Calculated properties

crystal	space group	case	measured	functional	result
tetragonal Sn$_2$TiO$_4$	P4$_2$/mbc	-	band gap 1.5 eV (powder, surface photovoltage spectroscopy)	SG4	theoretical largest gap near E$_F$ 0.996 eV; theoretical HOMO-LUMO gap 0.996 eV
RuIr3	P63/mmc	Cr substituting for Ru, 1 in 6	-	SevenNet-l3i5 (machine-learned potential)	substitutional energy -0.76 eV